* MgScIrPt (P4mm): GGA-PBEsol (remark: without LO-TO splitting) maximum zone-center phonon frequency (no LO-TO splitting) 364 1/cm
* Sr2MgZr3N6 (C2/m): r²SCAN volume per atom 13.8 A^3/atom
* HgMnSeTe (P3m1, #156): PET-OMat-S (machine-learned potential) (remark: not the ground state) frequency of the lowest Γ-point optical mode (negative values denote imaginary frequencies) 15.22 1/cm
* calcium bismuth hafnium oxide (CaBi₂HfO₆) (R3, #146), -3.6% (0001) biaxial strain: G0W0+BSE ground-state direct-exciton binding energy 0.383 eV, first bright exciton energy EX 4.060 eV, refractive index at λ = 589 nm from the Bethe–Salpeter equation 2.488
* In₃AlP₂As₂ (Amm2, #38), uniaxial ε_[001] = +1.5%, ε⊥ = 0: r²SCAN (remark: without LO-TO splitting) maximum zone-center phonon frequency (no LO-TO splitting) 355 1/cm
* CdPbSeTe (P3m1): PET-OMat-S+D3(BJ) (machine-learned potential) volume per atom 33.3 A^3/atom
* ordered GaTe₀.₇₅Se₀.₂₅ (P3m1, #156), at p = 6 GPa: DFT-LDA volume per atom 24.2 A^3/atom
* lead zinc sulfide (Pb₄ZnS₅) (I4̄m2, #119): r²SCAN directionally averaged hole effective mass (harmonic mean) 0.687 m0
* AlNO₄ (P2₁, #4): GGA-PBEsol frequency of the lowest Γ-point optical mode (negative values denote imaginary frequencies) 67.15 1/cm, relative permittivity εr (electronic contribution, averaged over directions) 2.724, direction-averaged n(0) 1.650
* MgY₂Al intermetallic (Fm3̄m, #225): AM05 volume per atom 24.4 A^3/atom
* tetragonal thallium indium ditelluride (I4/mcm, #140), at p = 1.5 GPa: PET-OMAD-S (machine-learned potential) volume per atom 29.9 A^3/atom [experiment: TlInTe2 (I4/mcm) at ambient pressure: volume 32.28 Å³/atom (diffraction)]
* manganese germanide (Mn₂Ge) (P6₃/mmc, #194), -0.5% (0001) biaxial strain: WC density of states within about 0.2 eV of the Fermi energy 0.948 states/eV per atom, spin polarization P close to the Fermi level -29.56 %, max. atomic spin moment ms 2.567 μ_B
* sodium hexafluorobismuthate (NaBiF₆) (P312, #149): PET-MAD-S 1.6 (machine-learned potential) (remark: without LO-TO splitting) maximum zone-center phonon frequency (no LO-TO splitting) 558 1/cm
* sodium metaborate (NaBO₂) (C2/c, #15), in the AgBO₂ lattice: MACE-MPA-0+D3(BJ) (machine-learned potential) (remark: without LO-TO splitting) maximum zone-center phonon frequency (no LO-TO splitting) 1096 1/cm
* Ga₃AlAsSb₃ (P3m1, #156), uniaxial ε_[112̄0] = -3%, ε⊥ = 0: PET-OMAD-S (machine-learned potential) frequency of the lowest Γ-point optical mode (negative values denote imaginary frequencies) 35.30 1/cm
* Ba₂AuO₂Cl (R3̄m, #166), +2% (112̄0) biaxial strain: MACE-MPA-0 (machine-learned potential) E(ε) − E(0) 3.736 meV per atom, average in-plane normal stress (+ tensile, − compressive) 1.079 GPa
* B1 gallium nitride, +4.5% biaxial strain parallel to (110), zero out-of-plane strain: DFT-LDA (remark: without LO-TO splitting) maximum zone-center phonon frequency (no LO-TO splitting) 164 1/cm [experiment: unstrained GaN (F-43m): highest zone-centre phonon 552 cm⁻¹]
* Hg₃SSe₂ (P3m1, #156), in the Cd₃SSe₂ lattice: r²SCAN frequency of the lowest Γ-point optical mode (negative values denote imaginary frequencies) 14.31 1/cm
* potassium cobalt oxide (KCoO₂) (P4/nmm, #129): MACE-MPA-0+D3(BJ) (machine-learned potential) (remark: not the ground state) frequency of the lowest Γ-point optical mode (negative values denote imaginary frequencies) 93.26 1/cm
* Sr₂CdPSb (Cmc2₁, #36): r²SCAN volume per atom 30.5 A^3/atom
* BaAl intermetallic (Imma, #74): GGA-PBEsol density of states within about 0.2 eV of the Fermi energy 0.681 states/eV per atom, mean Fermi speed 4.640 10⁵ m/s, ħω_p (directional average) 3.770 eV, direction-averaged ρλ 20.40 10⁻¹⁶ Ω m²
* AlPS2TeSe (P1), 1 + 1 superlattice: DFT-LDA conduction-band effective mass 0.76 m0
* lithium thallium ruthenium hydride (LiTlRuH₆) (P312, #149): HSEsol+SOC calculated smallest valence-to-conduction band gap at the same k-point 1.938 eV
* beryllium cadmium oxide (BeCd₂O₃) (Imm2, #44): PET-OMat-S (machine-learned potential) volume per atom 12.9 A^3/atom
* ordered Cs₀.₇₅Rb₀.₂₅I (Cmmm, #65): PET-OMat-S (machine-learned potential) volume per atom 58.7 A^3/atom
* calcium aluminum gallium oxide (Ca₄AlGa₃O₁₀) (Fmm2, #42): DD-RSH-CAM calculated smallest valence-to-conduction band gap at the same k-point 6.187 eV
* 2H-copper aluminum oxide (P6₃/mmc, #194), +0.8% (101̄0) biaxial strain: GGA-PBEsol (remark: without LO-TO splitting) maximum zone-center phonon frequency (no LO-TO splitting) 826 1/cm [experiment: unstrained CuAlO2 (rhombohedral delafossite, R-3m): highest zone-centre phonon 767.2 cm⁻¹ (Raman spectroscopy)]
* Na2AgTlCl6 (R3): r²SCAN formation enthalpy -1.33 eV/atom
* Ti2ZnGa (I4/mmm), on the lattice of Ti2ZnSn: GGA-PBEsol bulk resistivity × MFP, basal plane 8.002 10⁻¹⁶ Ω m², out-of-plane (c-axis) ρλ product 15.43 10⁻¹⁶ Ω m²
* magnesium gallium oxide (Mg₃GaO) (Pm3̄m, #221): HISS density of states within about 0.2 eV of the Fermi energy 0.230 states/eV per atom
* Mg2Hg2Se3Te (P3m1), +1% biaxial strain in the (0001) plane: DFT-LDA calculated band gap 0.00 eV
* LaCu₄In intermetallic (F4̄3m, #216): LAK (remark: doubtful: it includes the strain energy of another functional's geometry) formation enthalpy -0.20 eV/atom